In experiments on WN (phase not stated), the formation enthalpy is -24 kJ/mol. At the PET-MAD-S 1.6 (machine-learned potential) level, WN in P63/mmc shows an E_form of -0.28 eV/atom.
According to PBE, Hf6ZrTiN8 in Cm has an E_form of -1.62 eV/atom.
At the MACE-MPA-0 (machine-learned potential) level, CsSbO2 in C2/c shows an E_form of -1.66 eV/atom.
According to PBE, KNa2Nb3O9 in P3m1 has an E_form of -2.54 eV/atom.
At the PBE level, ordered Si0.5Ge0.5O2 in I4_1md (remark: doubtful: it includes the strain energy of another functional's geometry) shows an E_form of -2.03 eV/atom.
According to MACE-MPA-0 (machine-learned potential), Ir3Pd in Pm-3m has an E_form of 0.16 eV/atom.
At the BLYP+D3(BJ) level, RbTlTe in Pnma (remark: doubtful: it includes the strain energy of another functional's geometry) shows an E_form of -0.77 eV/atom.
At the MACE-MPA-0+D3(BJ) (machine-learned potential) level, HfZrSiGeO8 in I-4 shows an E_form of -3.07 eV/atom.
According to r2SCAN, SnSi5 in Imm2 has an E_form of 0.08 eV/atom.
According to PBEsol, Sn4S3Se3Te2 in Pm has an E_form of -0.30 eV/atom.
At the rev-vdW-DF2 level, NbMo3Se5Te3 in P3m1 shows an E_form of -0.54 eV/atom.
According to rVV10, Ge4S2SeTe in Pm has an E_form of -0.27 eV/atom.
According to LDA, Ti2MnFe9N3 in P-3m1 (remark: doubtful: it includes the strain energy of another functional's geometry) has an E_form of -0.49 eV/atom.
According to MACE-MPA-0 (machine-learned potential), Ge4HfSn2SiO16 in P1 has an E_form of -2.06 eV/atom.
According to r2SCAN, Li2Si in R-3m (remark: doubtful: it includes the strain energy of another functional's geometry) has an E_form of -0.23 eV/atom.
According to PBE, Ge2Sb2SeTe4 in Cm has an E_form of -0.09 eV/atom.
At the PBEsol level, ordered Ga0.5Al0.5P in Pmc2_1 shows an E_form of -0.49 eV/atom.
At the LDA level, a sheet of ordered GeTe0.5Se0.5 in Pmc2_1 (number of layers: 1) (remark: doubtful: it includes the strain energy of another functional's geometry) shows an E_form of 0.00 eV/atom.
At the r2SCAN level, CdHgZnSe3 in P3m1 (remark: doubtful: it includes the strain energy of another functional's geometry) shows an E_form of -0.58 eV/atom.
When GaSb (F-43m) is measured, the formation enthalpy is -45.91 kJ/mol (298 K, tin solution calorimetry). According to SCAN, gallium antimonide (remark: doubtful: it includes the strain energy of another functional's geometry) has an E_form of -0.15 eV/atom.
At the SevenNet-l3i5+D3(BJ) (machine-learned potential) level, K3NaTa2Nb2O12 in P-4m2 shows an E_form of -2.60 eV/atom.
When GeBi2Te4 (R-3m) is measured, the formation enthalpy is -149.8 kJ/mol (powder, 298 K, EMF of concentration cells). At the r2SCAN level, GeBi2Te4 in R3m (remark: doubtful: it includes the strain energy of another functional's geometry) shows an E_form of -0.18 eV/atom.
At the LDA level, ordered MoGe0.5Si1.5 in Amm2 (remark: doubtful: it includes the strain energy of another functional's geometry) shows an E_form of -0.48 eV/atom.
According to LDA, SnPb2SiGe4 in Amm2 has an E_form of 0.17 eV/atom.
At the PET-OMAD-S (machine-learned potential) level, AgCuZn3 in P3m1 shows an E_form of 0.01 eV/atom.
According to PBEsol, ordered Ta1.5Nb0.5O5 in Cm has an E_form of -2.83 eV/atom.
At the LDA level, ordered Cs0.5Na1.5O in C2/m (remark: doubtful: it includes the strain energy of another functional's geometry) shows an E_form of -1.41 eV/atom.
At the PBE level, Fe2PtNi in Pmmm (remark: doubtful: it includes the strain energy of another functional's geometry) shows an E_form of -0.14 eV/atom.
According to PBE, Ba2PbAs2O8 in P1 (remark: doubtful: it includes the strain energy of another functional's geometry) has an E_form of -1.92 eV/atom.
At the PBEsol level, La4AlGa3O12 in R-3 shows an E_form of -2.94 eV/atom.
According to r2SCAN+rVV10, Zr3SnS8 in P-3m1 has an E_form of -1.51 eV/atom.
According to rev-vdW-DF2, TaIrSi in Pnma (remark: doubtful: it includes the strain energy of another functional's geometry) has an E_form of -0.78 eV/atom.